Ba2ZrSnO6 (space group Fm-3m), neutral Sn vacancy, Sn-rich
functional: DFT-r2SCAN
formation energy E_f: 10.9 eV

Cu0.375Ag0.625AlSe2 (space group I-42d), random solid solution
functional: DFT-HSE06
calculated band gap: 2.2 eV

triclinic magnesium pyrovanadate, Mg vacancy (Vac_{Mg}), atomic position 2i: 0.01, 0.29, 0.08
functional: r2SCAN with HSE06 band edges
remark: further charges may be stable
N_unpaired (q = +4): 2
N_unpaired (q = +2): 2
N_unpaired (q = +1): 1
N_unpaired (q = -2): 0.00

Sr2Rh3IrSb4 (100) surface (space group P-4m2), SrRh2Sb2-terminated, with SrRhIrSb2 beneath and, on the other side, SrRhIrSb2-terminated, with SrRh2Sb2 beneath
functional: DFT-r2SCAN
surface energy averaged over both terminations: 0.76 J/m²
azimuthally averaged mean surface stress (tensile > 0): 1.9 N/m

BaZn2V2O8 (space group P-3), (10-11) surface, ending in O over Zn, from the bulk band edges
functional: DFT-HSE06
E_vac − E_CBM: 2.5 eV

BaFe2O4 (barium monoferrite) (space group Cmc21)
functional: r2SCAN+U
mean atomic volume: 16 A^3/atom
expt.: volume = 15.40 Å³/atom (diffraction)

Ca4Fe9O17 (space group P1)
functional: r2SCAN+U
magnetic moment: 0.0 μB per atom

Bi5O7(NO3) (pentabismuth heptaoxide nitrate) (space group P21/c), Bi vacancy (VBi), position 4e, fractional coordinates 0.3, 0.56, 0.41, with the crystal's decomposition phases as atomic reservoirs
functional: r2SCAN with HSE06 band edges
defect formation energy of the +3 charge state for EF at the valence band edge: 0.98 eV
defect formation energy of the +2 charge state for EF at the valence band edge: 0.16 eV
defect formation energy of the +1 charge state for EF at the valence band edge: 1.12 eV
defect formation energy of the 0 charge state for EF at the valence band edge: 2.23 eV
defect formation energy of the -1 charge state for EF at the valence band edge: 3.90 eV
defect formation energy of the -2 charge state for EF at the valence band edge: 6.20 eV

SrNi2V2O8 (110) surface (space group I41cd), terminated by a half-occupied layer of O, with O (out of NiV2O4), NiV2O3 (out of NiV2O4), a half-occupied layer of O, O, Sr2Ni2O2, O and 2 O beneath, from the bulk band edges
functional: DFT-HSE06
VBM depth below vacuum: 9.2 eV

HoMnSi (100) surface (space group Pnma), Ho-terminated, with Mn beneath
functional: DFT-r2SCAN
direction-averaged surface stress (tensile positive): 0.8 N/m

PbFCl-type praseodymium oxychloride (001) surface (space group P4/nmm), Cl-terminated, with Pr beneath
functional: DFT-r2SCAN
E_surf: 0.3 J/m²

orthorhombic aluminum molybdate, H interstitial (H_{i}), defect formation energy minimized over growth conditions
functional: r2SCAN with HSE06 band edges
defect formation energy with EF halfway between the VBM and CBM: 0.42 eV

Nb3Te0.5Au0.5 (space group Pm-3n), random alloy
functional: DFT-r2SCAN
E_mix: 13.8 meV/atom
Ω (regular solution model): 0.221 eV per shared site
net spin magnetic moment per atom: 0.02 μB per atom
calculated density: 10.14 g/cm^3
excess volume relative to Vegard's law: 0.2 %

Mg3WO6 (space group R-3), O-site Cl (ClO), 18f site at (0.02, 0.2, 0.4)
functional: DFT-HSE06
remark: further charges may be stable
transition level ε(0/1+) measured from the VBM: 4.04 eV
transition level ε(0/1+) measured down from the CBM: 0.76 eV

La16Ni8O33 (space group I-4)
functional: r2SCAN+U
magnetisation μ0M: 0.21 T
spin polarization at the Fermi level: 100 %

anatase titanium dioxide (100) surface, TiO2-terminated, with TiO2 beneath, from the bulk band edges
functional: DFT-HSE06
E_vac − E_CBM: 4.6 eV
expt.: TiO2 (anatase, I41/amd): electron affinity = 3.9 eV

Cs2RbInP2 (space group Ibam), Rb vacancy
functional: DD-RSH-CAM
transition level ε(1−/0) measured from the VBM: 0.66 eV
transition level ε(1−/0) measured down from the CBM: 1.26 eV

Rb2Bi2(SeO3)3F2 (space group Cm), O on the F site (OF), defect formation energy minimized over growth conditions
functional: r2SCAN with HSE06 band edges
remark: further charges may be stable
defect formation energy with EF halfway between the VBM and CBM: -0.06 eV

HgCd3Se4 (space group P-43m), neutral Cd vacancy (VCd), Cd-rich conditions
functional: r2SCAN+rVV10
formation energy E_f: 3.2 eV

SrSi7N10 (space group Pc), interstitial N (N_{i})
functional: r2SCAN with HSE06 band edges
transition level ε(3−/1−) measured from the VBM: 3.58 eV
transition level ε(3−/1−) measured down from the CBM: 1.74 eV

Cu2HgIn2S5 (space group Cm), In on the Cu site (InCu), 2a (0, 0, 0)
functional: DFT-HSE06
remark: further charges may be stable
transition level ε(1+/2+) measured from the VBM: 0.72 eV
transition level ε(1+/2+) measured down from the CBM: 0.02 eV
transition level ε(0/1+) measured from the VBM: 0.74 eV
transition level ε(0/1+) measured down from the CBM: 0.00 eV

CsLa2CuSe4 (001) surface (space group Cmcm), Se-terminated, with La beneath, from the bulk band edges
functional: r2SCAN+rVV10
E_vac − E_CBM: 3.9 eV

Cs2CoF6 (cesium hexafluorocobaltate(IV)) (space group Fm-3m), (331) surface, terminated by 2 F, with Cs beneath
functional: r2SCAN+U
change in distance of the outermost F atoms from the slab midplane on relaxation: -0.13 Å

BGO (bismuth germanate), Ge-site Ni (NiGe)
functional: r2SCAN with HSE06 band edges
remark: further charges may be stable
zero-phonon line for hole capture in charge state -2: 2.56 eV
Franck–Condon relaxation energy on hole trapping by the -2 charge state: 0.94 eV
mean phonon energy Eph for capture of a hole by the -2 charge state: 53 meV
Huang–Rhys factor S (lower bound, hole capture, q = -2): 17.7
crossing-point barrier for nonradiative multiphonon hole capture by the center in charge state -2: 0.69 eV
peak photon energy emitted if hole capture by the -2 charge state is radiative: 1.61 eV